[GFN1-xTB (tight binding)] orthorhombic In₅P₄As in Imm2: volume = 26.9 Å³/atom
[rev-vdW-DF2] hexagonal TaWSe₄ in P-6m2, +1% biaxial strain in the (0001) plane: volume = 21.7 Å³/atom
[SevenNet-l3i5 (machine-learned potential)] rhombohedral Zn₂SnGeO₆ in R3, +1.5% biaxial strain in the (0001) plane: volume = 11.0 Å³/atom
[PET-OMAD-S (machine-learned potential)] Pt2CuAl5 in Pm (remark: doubtful: it relaxed to a cell whose proportions differ from the given one's by over 8%): volume = 14.5 Å³/atom
[PBEsol] zinc gallate spinel: volume = 10.4 Å³/atom
[SevenNet-l3i5+D3(BJ) (machine-learned potential)] trigonal Zr₂HfO₆ in P-3m1: volume = 11.0 Å³/atom
[MACE-MPA-0 (machine-learned potential)] inverse Heusler Mn₂CoSi in F-43m: volume = 10.8 Å³/atom
[PET-OMat-S (machine-learned potential)] 2H-ScCuO₂ in P6₃/mmc: volume = 13.1 Å³/atom; vs expt.: volume = 12.79 Å³/atom (300 K, diffraction)
[PET-OMAD-S (machine-learned potential)] tetragonal TiNbRu₄Al₂ in P4/mmm, -2% biaxial strain in the (001) plane: volume = 13.6 Å³/atom
[optB88-vdW] cubic MoRu₂Al in Fm-3m: volume = 14.3 Å³/atom
[PBEsol] cubic PdAu in Pm-3m: volume = 15.8 Å³/atom
[MACE-MPA-0 (machine-learned potential)] tetragonal SrPbTi₂O₆ in P4/mmm, -0.5% biaxial strain in the (001) plane: volume = 12.3 Å³/atom